Crystal	Symmetry	Theory	Formation enthalpy [eV/atom]	experimental value
CsLuTe2	R-3m	DFT (LDA)	-1.34	-
Ru2CuAl	Pmmm	TM	-0.06	-
MgAl2B6	P6/mmm	DFT-HSE06	-0.12	-
chalcostibite CuSbS2	-	PET-OMAD-S (machine-learned potential)	-0.30	formation enthalpy = -126.9 kJ/mol (powder, 298 K, EMF with a Cu+ solid electrolyte)